{"compound": "cinnabar-type HgSe", "measured": "HgSe (F-43m): band gap = 0.0 eV (zero-gap material)", "method": "DD-r2SCANH", "theoretical minimum vertical band gap [eV]": 1.493, "50th-percentile optical transition energy [eV]": 4.218}
{"compound": "BiGaSO6", "space_group": "P312", "method": "HSE06", "remark": "doubtful: two programs disagree under PBEsol", "theoretical minimum vertical band gap [eV]": 3.862}
{"compound": "C5H5ClIN", "space_group": "P2_1/m", "system": "[001] axis strained uniaxially by -1.5%", "method": "evGW0@PBEsol", "theoretical minimum vertical band gap [eV]": 4.907}
{"compound": "CO2", "space_group": "Pa-3", "system": "at 0.5 GPa", "method": "MS2", "theoretical minimum vertical band gap [eV]": 7.322}
{"compound": "CaMgYTaO6", "space_group": "F-43m", "method": "PBEsol", "theoretical minimum vertical band gap [eV]": 3.191}
{"compound": "Na6Si2O7", "space_group": "P2/c", "method": "HSEsol", "theoretical minimum vertical band gap [eV]": 5.079}
{"compound": "Na2MgTiS4", "space_group": "I-42m", "method": "PBEsol", "theoretical minimum vertical band gap [eV]": 1.671}
{"compound": "HgInPS", "space_group": "R3m", "system": "on the lattice of HgInPSe", "method": "HSE06", "theoretical minimum vertical band gap [eV]": 0.678}
{"compound": "GeBi2Te4", "space_group": "R-3m", "system": "(10-10) plane strained biaxially by +1%", "measured": "unstrained GeBi2Te4 (R-3m): band gap = 0.2 eV", "method": "r2SCAN+rVV10", "theoretical minimum vertical band gap [eV]": 0.926}
{"compound": "W3Se3S2Te", "space_group": "Cm", "system": "+4.5% shear strain between [100] and [010]", "method": "r2SCANh", "theoretical minimum vertical band gap [eV]": 1.843, "50th-percentile optical transition energy [eV]": 4.983}
{"compound": "C8H12P4", "space_group": "P-1", "system": "at 3 GPa", "method": "HSE06+D3(BJ)", "theoretical minimum vertical band gap [eV]": 2.751, "orientationally averaged effective hole mass (harmonic average) [m₀]": 1.084}
{"compound": "WO3", "space_group": "P4/nmm", "system": "+4.5% [100]/[001] shear strain", "measured": "unstrained WO3 (P21/c): smallest direct gap = 3.5 eV (direct optical gap, photoelectrochemical)", "method": "HSE06", "theoretical minimum vertical band gap [eV]": 1.730, "E_strain [meV per atom]": 5.520, "τ [GPa]": 2.818}
{"compound": "C28H12F4N4O2S2", "space_group": "P-1", "system": "at 4 GPa", "method": "HSE06+D3(BJ)", "theoretical minimum vertical band gap [eV]": 0.803}
{"compound": "YInSe3", "space_group": "R3m", "method": "HSEsol", "theoretical minimum vertical band gap [eV]": 1.417}
{"compound": "C3H6MoN2O6", "space_group": "P2_1/m", "method": "DD-RSH-CAM", "theoretical minimum vertical band gap [eV]": 6.000}
{"compound": "C6H4F4Br2P2", "space_group": "P-1", "system": "at 1.5 GPa", "method": "RS-DDH", "theoretical minimum vertical band gap [eV]": 4.928}
{"compound": "HfSiO4", "space_group": "F-43m", "system": "-2.4% uniaxial strain along [110]", "method": "GW (G₀W₀@PBE)", "theoretical minimum vertical band gap [eV]": 7.007}
{"compound": "Pb2BiTaO6", "space_group": "C2/m", "system": "(100) biaxial strain, ε∥ = -3%, ε⊥ = 0", "method": "HSE06@PBE", "theoretical minimum vertical band gap [eV]": 3.132}
{"compound": "GeH4", "space_group": "I-43m", "method": "GLLB-SC", "theoretical minimum vertical band gap [eV]": 10.62}
{"compound": "AgAu3Al4O8", "space_group": "R-3m", "method": "DD-RSH-CAM", "theoretical minimum vertical band gap [eV]": 2.365}
{"compound": "ordered Cd0.6Hg0.4S", "space_group": "Imm2", "system": "(001) plane strained biaxially by -0.75%", "method": "HSE06", "theoretical minimum vertical band gap [eV]": 1.293, "E_strain [meV per atom]": 0.532, "half-trace of the in-plane stress tensor (compression negative) [GPa]": -0.378}
{"compound": "ordered Ga0.5Al0.5Se", "space_group": "P-6m2", "system": "(0001) plane strained biaxially by -3%", "method": "PBEsol+D3(BJ)", "theoretical minimum vertical band gap [eV]": 2.103}
{"compound": "Zr2PtS6", "space_group": "P-31m", "system": "-1% biaxial strain in the (0001) plane", "method": "r2SCAN+D3(BJ)", "theoretical minimum vertical band gap [eV]": 1.569}
{"compound": "chalcopyrite AgAlS2", "space_group": "I-42d", "system": "+3% [110]/[001] shear strain", "measured": "unstrained AgAlS2 (I-42d): band gap = 3.13 eV (single crystal, room-temperature gap)", "method": "HSE06", "theoretical minimum vertical band gap [eV]": 3.169, "orientationally averaged effective hole mass (harmonic average) [m₀]": 0.929, "E_strain [meV per atom]": 1.173, "τ [GPa]": 0.849}
{"compound": "LiTiRhPb", "space_group": "F-43m", "method": "DD-RSH-CAM", "theoretical minimum vertical band gap [eV]": 1.864}
{"compound": "bcc Ar", "measured": "Ar (fcc, Fm-3m): band gap = 14.19 eV", "method": "revPBE0", "theoretical minimum vertical band gap [eV]": 11.21}
{"compound": "CuSiSbS", "space_group": "R3m", "method": "HSE06", "theoretical minimum vertical band gap [eV]": 1.742}
{"compound": "YSbO4", "space_group": "I4_1/amd", "method": "DD-r2SCANH", "theoretical minimum vertical band gap [eV]": 5.419}
{"compound": "SrTa2O6", "space_group": "P-31m", "system": "+1.2% biaxial strain in the (10-10) plane", "measured": "unstrained SrTa2O6 (orthorhombic, Pnma): band gap = 4.4 eV", "method": "r2SCANh", "theoretical minimum vertical band gap [eV]": 5.814}
{"compound": "FrNa2LiCu2P2", "space_group": "C2/m", "system": "at 1 GPa", "method": "HSE06", "theoretical minimum vertical band gap [eV]": 1.217, "50th-percentile optical transition energy [eV]": 3.837}
{"compound": "NaBiTi2O6", "space_group": "R3", "measured": "Bi0.5Na0.5TiO3 (rhombohedral perovskite, R3c): band gap = 3.07 eV (powder, UV-vis absorption)", "method": "LDA", "theoretical minimum vertical band gap [eV]": 2.655}
{"compound": "FeC6Ge2N6", "space_group": "P-3", "method": "optB88-vdW", "remark": "doubtful: the cell's symmetry or starting geometry may have kept it from a lower structure", "theoretical minimum vertical band gap [eV]": 3.765}